Simulation summary

tetragonal Zr$_2$Ti$_2$BiSb [I4mm] by HSE06 (remark: without LO-TO splitting) -> highest optical phonon frequency at Γ 295 1/cm
orthorhombic B$_4$P$_3$Sb [Amm2], uniaxial [001] strain of -0.75% by PET-MAD-S 1.6 (machine-learned potential) -> mean κ$_{lat}$ (T = 300 K) 171.6 W/(m K), isotropic average of the lattice thermal conductivity tensor at 300 K in the absence of isotopic disorder 194.9 W/(m K)
NiPd2O4 [Cmmm] by r²SCAN -> density of electronic states g(E) within roughly 0.4 eV on either side of the Fermi level 0.587 states/eV per atom, maximum zone-centre phonon frequency ω$_{max}$ of the modelled cell 556.2 1/cm
monoclinic Ga$_4$TiO$_8$ [C2/m] by HSE06 -> cell volume per atom 11.2 Å3/atom
trigonal LaZrPd$_2$Sb$_2$ [P$\bar{3}$m1] by r²SCAN -> ΔE$_f$ -1.03 eV atom⁻¹
1T-HfSe$_2$, uniaxial [0001] strain of -0.5% by r2SCAN+D3(BJ) -> frequency of the lowest Γ-point optical mode (negative values denote imaginary frequencies) 106.7 1/cm, mean κ$_{lat}$ (T = 300 K) 9.224 W/(m K), phonon thermal conductivity κ$_{ph}$ in the plane normal to c at 300 K 12.54 W/(m K), lattice thermal conductivity parallel to c (300 K) 2.582 W/(m K), isotropic average of the lattice thermal conductivity tensor at 300 K in the absence of isotopic disorder 9.323 W/(m K)
trigonal AgInS$_2$ [P3m1] by r2SCAN-L -> cell volume per atom 21.8 Å3/atom [measured: AgInS2 (R-3m): volume 19.76 Å³/atom (diffraction)]
trigonal BaScMg$_2$In$_2$ [P$\bar{3}$m1] by PET-OMat-S (machine-learned potential) (remark: without LO-TO splitting) -> highest optical phonon frequency at Γ 247 1/cm
tetragonal CdZn$_4$SSe$_4$ [I$\bar{4}$m2] by HSE06 -> cell volume per atom 23.5 Å3/atom
B2PSb [R3m] by r²SCAN (remark: without LO-TO splitting) -> highest optical phonon frequency at Γ 785 1/cm
rhombohedral CsI2In [R-3m] by LDA -> calculated E$_g$ (direct) 2.406 eV
trigonal LaHfNbO$_6$ [P$\bar{3}$1c], under biaxial strain of +1% in the (0001) plane by r2SCAN-L -> cell volume per atom 14.4 Å3/atom
hexagonal PuCl$_3$ [P6$_3$/m] by SOGGA -> largest atomic spin magnetic moment 4.998 Bohr magnetons
BaSnN2 [I-42d] by PBEsol+D3(BJ) -> calculated E$_g$ (direct) 1.530 eV
hexagonal SrCu$_2$Al$_9$ [P6/mmm] by PBEsol -> cell volume per atom 18.1 Å3/atom
pyrite-type MgF$_2$, pressure: 8 GPa by DD-r2SCANH -> calculated E$_{gap}$ 13.79 eV [measured: MgF2 (P42/mnm) at ambient pressure: optical gap 11.8 eV (single crystal, approximate one-photon absorption edge)]
trigonal LaMgNi$_2$Ga$_2$ [P$\bar{3}$m1] by PBEsol -> frequency of the lowest Γ-point optical mode (negative values denote imaginary frequencies) 83.24 1/cm
AgMnInS3 [P1] by r²SCAN -> total magnetic moment per atom 0.00 μ_B/atom
trigonal AlPSiS [P3m1] by LDA -> ε(0) 9.2
cubic GdRu$_2$ [Fd$\bar{3}$m] by MACE-MPA-0 (machine-learned potential) (remark: not the ground state) -> cell volume per atom 18.1 Å3/atom
tetragonal InBi [P4/nmm], +2.4% biaxial strain parallel to (001), zero out-of-plane strain by PBEsol -> frequency of the lowest Γ-point optical mode (negative values denote imaginary frequencies) 35.19 1/cm
tetragonal Li$_2$CdSnS$_4$ [I$\bar{4}$2m], under biaxial strain of +3% in the (001) plane by MACE-MPA-0+D3(BJ) (machine-learned potential) -> cell volume per atom 22.2 Å3/atom [measured: unstrained Li2CdSnS4 (Pmn21): volume 22.48 Å³/atom (296 K, diffraction)]
tetragonal Al$_4$PAsSb$_2$ [I$\bar{4}$2m] by PBEsol -> aggregate shear-wave velocity V$_S$ 3.025 km s⁻¹, Debye temperature Θ$_D$ from the average sound velocity 342.1 K
orthorhombic BaHgSe$_2$ [Amm2], uniaxial [100] strain of +2% by r²SCAN -> cell volume per atom 32.2 Å3/atom [measured: unstrained BaHgSe2 (Pmc21): volume 30.76 Å³/atom (153 K, diffraction)]
monoclinic ScYSe$_3$ [P2$_1$/m] by PBEsol -> cell volume per atom 25.7 Å3/atom
cubic CaMgAgY [F$\bar{4}$3m], uniaxial [110] strain of +3.6% by PBEsol -> frequency of the lowest Γ-point optical mode (negative values denote imaginary frequencies) 57.68 1/cm
rhombohedral NbTi$_2$C$_2$ [R$\bar{3}$m] by PET-OMAD-S (machine-learned potential) -> ΔE$_f$ -0.75 eV atom⁻¹
Hf3MoSe5Te3 [P3m1] by MS2 -> density of electronic states g(E) within roughly 0.4 eV on either side of the Fermi level 0.389 states/eV per atom
orthorhombic MnAu$_2$ [Immm] by OFR2 -> density of electronic states g(E) within roughly 0.2 eV on either side of the Fermi level 0.300 states/eV per atom, Fermi-surface average of v$_F$ 8.569 10⁵ m/s, spin polarisation near the Fermi level -0.99 %, largest atomic spin magnetic moment 3.926 Bohr magnetons [measured: MnAu2 (I4/mmm): ordered moment 3.6 μB (powder, for Mn, 0 K, neutron diffraction)]
rhombohedral Cd$_2$Zn$_2$S$_3$Te [R3m] by LDA -> elastic tensor component C$_{44}$ 13.14 GPa, polycrystalline Poisson's ratio ν (Hill average) 0.363, v$_L$ (polycrystal) 4.167 km s⁻¹, aggregate shear-wave velocity V$_S$ 1.930 km s⁻¹, Debye temperature Θ$_D$ from the average sound velocity 226.3 K
hexagonal CePdBi [P6$_3$/mmc] by HISS -> calculated E$_{gap}$ 0.00 eV
YCuNiP2 [I-4m2] by r²SCAN -> ρ$_{0λ}$ along c 7.355 10⁻¹⁶ Ω m²